crystal  space group  system  experiment  functional  volume [Å³/atom]
C$_4$H$_{12}$Si  No. 62  -  -  r²SCAN+rVV10  9
Pb$_2$HgSe$_3$  No. 71  -  -  vdW-DF-C09  27
BaLaFeO4  I4mm  -  -  PET-OMat-S (machine-learned potential)  15
Si$_7$C$_5$Ge$_2$  No. 160  at 2 GPa  -  rVV10  14
Mg$_2$AgAu$_3$Cu$_{10}$  No. 8  -  -  GGA-PBEsol  14
ordered Mg$_{0.2}$Hg$_{0.8}$S$_{0.2}$Te$_{0.8}$  No. 44  -  -  GGA-PBEsol  32
Ca$_2$PtO$_4$  No. 65  at 6 GPa  -  MACE-MPA-0 (machine-learned potential)  14
AgAlSe2O8  C2/m  at 6 GPa  -  SevenNet-0+D3(BJ) (machine-learned potential)  12
Hg$_3$Al$_2$Se$_6$  No. 146  -  -  r²SCAN  28
Zr$_4$MoGa  No. 124  -  -  r²SCAN  21
LuInSc$_2$Tl$_4$Se$_8$  No. 12  -  -  SevenNet-l3i5 (machine-learned potential)  28
Cr$_4$Mn$_3$Ru  No. 47  -  -  MACE-MPA-0 (machine-learned potential)  12
chalcopyrite zinc silicon diarsenide  -  -1.2% biaxial strain in the (110) plane  -  HSE  21
V$_4$Pd  No. 69  at 12 GPa  -  r²SCAN-L  13
Ag3Al5  Cm  -  -  HISS  17
Sb2GaP2As  I4mm  -  -  revTPSS  22
GaAl$_2$BP$_4$  No. 44  -  -  GGA-PBEsol  18
ordered TiSe$_{0.25}$S$_{0.75}$Te  No. 8  -  -  rev-vdW-DF2  23
HfScRu  No. 47  -0.75% uniaxial strain along [010]  -  r²SCAN  19
Hf$_4$C$_3$O  No. 65  -  -  GGA-PBEsol  12
MoO3  Cc  -  MoO3 (Pnma): volume 12.68 Å³/atom (293 K, diffraction)  PET-OMAD-S (machine-learned potential)  14
ZnSiBiSb  I212121  -  -  GGA-PBEsol  29
CsNa$_2$As  No. 166  -  -  PET-OMat-S (machine-learned potential)  36
Ag$_3$Rh$_3$Ni$_6$Al$_4$  No. 8  -  -  MACE-MPA-0 (machine-learned potential)  13